DFT results

| crystal | symmetry | theory | volume per atom [Å³ per atom] | measured |
|---|---|---|---|---|
| B2O3 | P32, No. 145 | r²SCAN | 7.3 | B2O3 (P3121): volume = 9.05 Å³/atom (diffraction) |
| SrHg(CO3)2 | R-3, No. 148 | r²SCAN | 13.3 | - |
| SbAs3Se4F6 | P21/m | r2SCAN+D4 | 21.9 | volume = 22.60 Å³/atom (diffraction) |
| Ti3AsH | Cmcm, No. 63 | r²SCAN | 13.2 | - |
| Cu3ScSe3 | P-31m, No. 162 | r²SCAN | 18.4 | - |
| FeTa2O6 | Fddd, No. 70 | GGA-PBE | 13.0 | FeTa2O6 (P42/mnm): volume = 11.52 Å³/atom (diffraction) |
| V2Ni3Si | P63/mmc, No. 194 | r²SCAN | 11.7 | - |
| NdMg2 | Fd-3m, No. 227 | GGA-PBE | 27.2 | volume = 27.08 Å³/atom (diffraction) |